Calculated properties

HSE06 hybrid DFT predicts that Li2TlAsI6 in R-3 has a theoretical smallest direct gap of 2.694 eV, a hole mass (harmonic mean over directions) of 0.536 m_e, a shear modulus (Hill average) of 6.75 GPa, a Young's modulus (Hill average) of 16.91 GPa, an elastic constant C11 of 27.68 GPa and an elastic constant C12 of 8.15 GPa.
HSE06 hybrid DFT predicts that MgPb₂ZnSe₄ in P4̄2m (in the unit cell of MgCd₂ZnSe₄) has a theoretical smallest direct gap of 1.218 eV.
r2SCAN meta-GGA gives ordered Sc₀.₈₇₅In₀.₁₂₅N in Cmmm a lowest optical phonon at the zone centre (negative if imaginary) of 150.6 cm⁻¹, a mean lattice thermal conductivity at 300 K of 16.79 W/(m K) and a mean lattice thermal conductivity at 300 K with a single isotope of each element of 16.80 W/(m K).
HSE06 hybrid DFT predicts that KGaSnS₄ in I4̄ (+0.75% biaxial strain parallel to (001)) has a theoretical smallest direct gap of 3.486 eV. When unstrained KGaSnS4 (cubic, Pa-3) is measured, the band gap is 2.1 eV.
r2SCAN meta-GGA predicts that CaMgZn₂Al₂ in P3̄m1 has a density of 3.479 g/cm³, a mean distance to the nearest neighbour of 2.726 Å, a lattice constant a of 4.396 Å, a lattice constant c of 7.106 Å and a mean distance from the Ca site to its 14 nearest neighbours of 3.301 Å.
r2SCAN+SOC predicts that PtSe in R3m (+3% biaxial strain parallel to (0001)) has a density of states within about 0.2 eV of the Fermi level of 0.469 states/eV per atom, an energy relative to the unstrained cell of 18.34 meV/atom and a mean in-plane stress, positive in tension of 4.786 GPa.
r2SCAN meta-GGA predicts that GeGa₂O₄ in Ama2 has a volume of 15 Å³/atom.
r2SCAN+SOC predicts that Ru3Rh in P63/mmc has a volume of 14 Å³/atom.
TPSSh gives InGaSb₂O₈ in P1̄ a theoretical band gap of 2.2 eV.
MACE-MPA-0 (machine-learned potential) gives SnGeO4 in I41md a formation energy of -1.8 eV/atom.
DFT-LDA predicts that Sr₄N₂HI in R3̄m (remark: doubtful: it includes the strain energy of another functional's geometry) has a formation energy of -1.1 eV/atom.
AM05 gives CaGa2Si2 in P-3m1 a volume of 20 Å³/atom.
r2SCAN meta-GGA predicts that W₂Co₃Al in Cmmm (-3.6% biaxial strain parallel to (001)) has a density of states within about 0.2 eV of the Fermi level of 0.894 states/eV per atom, an energy relative to the unstrained cell of 47.23 meV/atom and a mean in-plane stress, positive in tension of -15.11 GPa.
r2SCAN+rVV10 predicts that Co₃NiCu₂In₂ in Fmmm (remark: doubtful: it relaxed to a cell whose proportions differ from the given one's by over 8%) has a magnetic moment of 0.6 μB/atom.
r2SCAN meta-GGA gives Cd3SbCl3 in Pm a volume of 34 Å³/atom.
r2SCAN meta-GGA predicts that RbTaF₆ in Fm3̄m (-1% [001] uniaxial strain) has a mean electronic relative permittivity of 1.663, a long-wavelength refractive index (mean over directions) of 1.290 and a birefringence (extraordinary less ordinary index) of 0.001.
r2SCAN meta-GGA gives NaBiHf₂O₆ in R3 (+2% [112̄0] uniaxial strain) a mean transverse strain of -0.530 %.
PET-OMat-S (machine-learned potential) predicts that Mg3PtAl3Si2 in P-62m (remark: without LO-TO splitting) has a highest zone-center phonon of 338 cm-1.
r2SCAN+D3(BJ) gives GeSnS2Te2 in P3m1 a volume of 26 Å³/atom.
DFT-LDA gives Nb₆V₄CrFe in C2/m a theoretical band gap of 0.0 eV.
BLYP gives Rb₂MgI₄ in I4/mmm an elastic Debye temperature of 102.9 K.
r2SCAN meta-GGA predicts that wurtzite BAs in P6₃mc has a bulk modulus of 142 GPa. When BAs (zinc blende, F-43m) is measured, the bulk modulus is 148 GPa.
mBEEF gives Ni₄MnGe₃ in Im3̄m (remark: not the ground state) a density of states within about 0.2 eV of the Fermi level of 0.394 states/eV per atom, a spin polarisation near the Fermi level of 2.24 % and a largest spin moment on one atom of 3.865 μB.
HSE06 hybrid DFT predicts that ordered Cd₀.₈Hg₀.₂S in I4̄m2 has a lowest optical phonon at the zone centre (negative if imaginary) of 31.28 cm⁻¹.